{"compound": "WTeO6", "space_group": "P21/c", "method": "r2SCAN", "formation energy [eV/atom]": -1.60}
{"compound": "ordered Na0.5Li0.5ZnSb", "space_group": "I-42d", "method": "r2SCAN", "hole mass in the heaviest direction [mₑ]": 0.28, "holes' distance to the next band at their edge [eV]": 0.00, "electrons' least distance to the next band, among the states near their edge [eV]": 0.00, "holes' least distance to the next band, among the states near their edge [eV]": 0.00, "mean mass of the heavier carrier [mₑ]": 0.28}
{"compound": "LaCu2Al3", "space_group": "P6/mmm", "method": "PBEsol", "phonon-limited resistivity at 300 K along the best direction [μΩ cm]": 17.90, "ratio of the highest to the lowest resistivity by direction": 1.01, "phonon-limited resistivity at 77 K by Ziman's formula [μΩ cm]": 3.01, "rise of the phonon-limited resistivity with temperature at 300 K [% per K]": 0.36, "Drude lifetime of the electrons at 300 K [fs]": 14.1, "plasma energy in PBEsol [eV]": 4.38}
{"compound": "LiBaPb3", "space_group": "I4mm", "method": "PBEsol", "phonon-limited resistivity at 300 K [μΩ cm]": 31.9}
{"compound": "ThTe", "space_group": "P6_3/mmc", "method": "r2SCAN", "volume [Å³/atom]": 31.7, "experiment": "ThTe (Pm-3m): volume = 28.02 Å³/atom (diffraction)"}
{"compound": "MoSe2", "space_group": "R3m", "method": "HSE06+D3", "calculated band gap [eV]": 1.14, "experiment": "MoSe2 (3-layer polytype, R3m): optical gap = 1.4 eV (nanostructure, 2 layers, 4 K, photoluminescence)"}
{"compound": "Na2S", "space_group": "R3m", "method": "PBEsol, harmonic", "lowest optical phonon at Γ (negative if imaginary) by PBEsol [cm⁻¹]": 66, "highest phonon at Γ without the LO shift by PBEsol [cm⁻¹]": 251, "lowest phonon among the waves that double the cell (negative if imaginary) by PBEsol [cm⁻¹]": 36, "most imaginary phonon (negative, or 0 if there is none) by PBEsol [cm⁻¹]": 0, "top of the phonon spectrum by PBEsol [cm⁻¹]": 294, "mean phonon frequency by PBEsol [cm⁻¹]": 166}
{"compound": "PbHg2Br3Cl3", "space_group": "R3", "system": "gap: HSE06, wavelength: 589, thickness: 500", "method": "r2SCAN+rVV10", "calculated Kane energy of the transition across the least direct gap [eV]": 0.22}